Within PET-MAD-S 1.6+D3(BJ) (machine-learned potential), C₁₂H₄F₄Cl₂O₂ (P-1) is found to have a bulk modulus K of 10 GPa.

Within r2SCAN+SOC, Hf1 Ir1 Sb1 (P4/nmm) is found to have a calculated energy gap of 0.00 eV.

Within PBEsol, Au2 In3 Zn1 (Pn-3m) is found to have a lowest zone-center optical phonon frequency (negative if imaginary) of 37.11 cm⁻¹.

Fe1 Ga5 U1 (P4/mmm) (uniaxially strained by +1% along [110]) was studied in PBEsol, where its strain averaged over the two transverse directions equals -0.247 %.

Within PBEsol, Cu3Pd3In2SnSb (Pm) is found to have a DOS near E_F (about ±0.2 eV) of 0.287 states/eV per atom.

When unstrained BN (F-43m) is measured, the static permittivity is 7.1 (300 K, infrared reflectivity). boron nitride (BN) (F-43m) ((111) plane strained biaxially by +2%) was studied in LDA, where its static k value equals 6.9.

Ge1 Sn1 (F-43m) was studied in vdW-DF2, where its DOS near E_F (about ±0.2 eV) equals 0.141 states/eV per atom, its shear modulus (VRH average) equals 21.70 GPa, its elastic tensor component C44 equals 26.96 GPa, its isotropic aggregate V_S equals 2.152 km s⁻¹ and its Debye temperature derived from elastic moduli equals 219.3 K.

Within PET-OMat-S (machine-learned potential), As1 C1 Lu3 (Cmcm) is found to have a lowest zone-center optical phonon frequency (negative if imaginary) of 58.62 cm⁻¹.